1. AuCuSnBi in P3m1, trigonal: PBEsol enthalpy of formation -0.06 eV per atom
2. NbTiCN in I-4m2: PBEsol enthalpy of formation -1.23 eV per atom
3. Hg2STe (11-20) surface in R3m, rhombohedral, 6.6 Å film: PBEsol computed bandgap 0.74 eV
4. rutile-type SiO2 (100) surface, 6.3 Å film: MACE-MPA-0 (machine-learned potential) surface energy 0.99 J m-2; vs experiment: SiO2 (amorphous): mean surface energy = 0.259 J/m² (296 K, surface in air, HF solution calorimetry)
5. InN (11-20) surface, 8.8 Å film: PBEsol mean nearest-neighbour distance 2.110 Å, slab thickness between the outermost nuclei 7.152 Å, shortest interatomic distance 2.056 Å
6. Li2ZnGe in F-43m, (110) surface, 4.3 Å film: PBE+D3(BJ) WF 3.13 eV
7. LaNiBP in P4/nmm, (100) surface, 8.1 Å film: PBE computed bandgap 0.00 eV
8. La2OSe2 in Pnma: vdW-DF-cx (remark: doubtful: it includes the strain energy of another functional's geometry) enthalpy of formation -2.69 eV per atom
9. CrSb2 in Pnnm, (010) surface, 3.4 Å film: SevenNet-0 (machine-learned potential) (remark: not the ground state) surface energy 0.59 J m-2
10. rutile IrO2, neutral iridium vacancy (VIr), 24-atom cell, Ir-rich: MS2 (remark: doubtful: it includes the strain energy of another functional's geometry) formation energy 3.13 eV
11. Mn3AgN in C222, orthorhombic, cobalt substitutional on manganese (CoMn) (site 2 of 2), 1 in 18: LDA (remark: doubtful) density of states within about 0.4 eV of the Fermi energy 0.735 states/eV per atom, spin polarisation in the vicinity of the Fermi level -3.33 %, M_tot per cell 3.137 Bohr magnetons, maximum spin magnetic moment on a single atom 3.229 Bohr magnetons
12. MoPt2-type VNi2: PET-OMat-S (machine-learned potential) atomic volume 11.4 Å3/atom; vs experiment: volume = 11.57 Å³/atom (diffraction)
13. Hf3ZrSe8 in C2/m, monoclinic: r²SCAN+D3(BJ) atomic volume 25.2 Å3/atom
14. YLuCl6, sheet: HSE03 computed widest band gap in the vicinity of the Fermi level 6.385 eV, computed occupied-unoccupied gap 6.385 eV
15. CSi7 in R3m, rhombohedral, hydrogen substitutional on carbon (HC), 1 in 4: GFN1-xTB (tight binding) density of states within about 0.4 eV of the Fermi energy 0.118 states/eV per atom
16. rock-salt ZnO (001) surface, 19.2 Å film: PW91 electron affinity (EA) 4.26 eV; vs experiment: ZnO (P63mc): electron affinity = 4.45 eV
17. Bi2Se in I4_1/amd, tetragonal, carbon substitutional on selenium (CSe), 1 in 8: PBEsol density of states within about 0.4 eV of the Fermi energy 0.384 states/eV per atom
18. HgSO4 (100) surface in Pmn2_1, orthorhombic, 9.8 Å film: PBEsol electron affinity (EA) 6.13 eV
19. ZrSb (001) surface in P2_13, cubic, 8.4 Å film: BLYP (remark: doubtful: it includes the strain energy of another functional's geometry) surface energy 0.56 J m-2
20. La2Zn6Ge3 in P-62m, hexagonal: r2SCAN density of states within about 0.4 eV of the Fermi energy 0.151 states/eV per atom
21. CdSn2Te3 in P-3m1, trigonal: WC atomic volume 30.1 Å3/atom
22. Cu2O (111) surface in Pn-3m, cubic, 7.3 Å film: PBE electron affinity (EA) 4.23 eV; vs experiment: Cu2O (cuprite, Pn-3m): electron affinity = 3.1 eV (300 K, approximate value)
23. CuAl in R-3m, (11-20) surface, 6.9 Å film: WC WF 4.28 eV
24. Pb2ZrRuO6 in I4/m: PBEsol computed bandgap 0.00 eV